## Na2Te (Fm-3m), -1% uniaxial strain along [001]
PBEsol on HSE06 bands + spin-orbit coupling results
electron mobility (directional average, 300 K): 129.8 cm²/Vs
electron mobility μe in the loading direction at T = 300 K: 129.4 cm²/Vs
electron mobility μe at 300 K averaged over directions normal to the stress axis: 130.0 cm²/Vs

## cubic GaP, +0.8% biaxial strain in the (001) plane
PBEsol results
volume: 20.3 Å³/atom
observed: unstrained GaP (F-43m): volume 20.24 Å³/atom (diffraction)